Computed values

Q: What does mTASK give for Mn4 N1 (Pm-3m) (+1.6% uniaxial strain along [111])?
A: The electronic DOS in a window of about ±0.2 eV centered on the Fermi energy is 0.704 states/eV per atom, the spin polarization P close to the Fermi level is -0.29 % and the highest spin magnetic moment among all atomic sites is 3.864 μB.
Experimentally, unstrained Mn4 N1 (Pm-3m) has an ordered moment of 3.8 μB (for Mn, 1a site).

Q: What does PBEsol give for Co2Cu4AgPt (Pmm2)?
A: The electronic DOS in a window of about ±0.2 eV centered on the Fermi energy is 0.838 states/eV per atom, the spin polarization P close to the Fermi level is -60.56 % and the highest spin magnetic moment among all atomic sites is 1.679 μB.

Q: What does PBEsol give for Nb1 Ni2 (Fd-3m)?
A: The electronic DOS in a window of about ±0.2 eV centered on the Fermi energy is 1.680 states/eV per atom, the Voigt–Reuss–Hill shear modulus is 98.06 GPa, the VRH-averaged elastic modulus E is 257.9 GPa, the C11 is 333.8 GPa, the C12 is 181.9 GPa and the C44 is 116.3 GPa.

Q: What does LDA give for Ga1 Ni1 Ta1 (Cmcm) (-3% biaxial strain in the (010) plane)?
A: The electronic DOS in a window of about ±0.2 eV centered on the Fermi energy is 0.482 states/eV per atom.

Task: estimate the N12 result for As1 S1 U1 (I4/mmm).
Answer: electronic DOS in a window of about ±0.2 eV centered on the Fermi energy 1.573 states/eV per atom, spin polarization P close to the Fermi level 82.51 % and highest spin magnetic moment among all atomic sites 2.191 μB
Measurements on As1 S1 U1 (P4/nmm) find an ordered moment of 1.24 μB (for U, 4 K, neutron powder diffraction).

Task: estimate the r2SCAN-L result for Sr4CaHg (P4/mmm).
Answer: electronic DOS in a window of about ±0.2 eV centered on the Fermi energy 1.231 states/eV per atom

Q: What does PBEsol give for ZrNiSi3 (Cmmm)?
A: The electronic DOS in a window of about ±0.2 eV centered on the Fermi energy is 0.211 states/eV per atom, the Voigt–Reuss–Hill shear modulus is 98.38 GPa, the VRH-averaged elastic modulus E is 244.6 GPa, the Poisson's ratio (Hill) is 0.243, the longitudinal sound velocity v_l (polycrystalline) is 7.416 km s⁻¹ and the transverse elastic wave velocity in the polycrystal is 4.321 km s⁻¹.

Q: What does HISS+SOC give for NbW7 (P4/mmm) (at 8 GPa)?
A: The electronic DOS in a window of about ±0.2 eV centered on the Fermi energy is 0.225 states/eV per atom.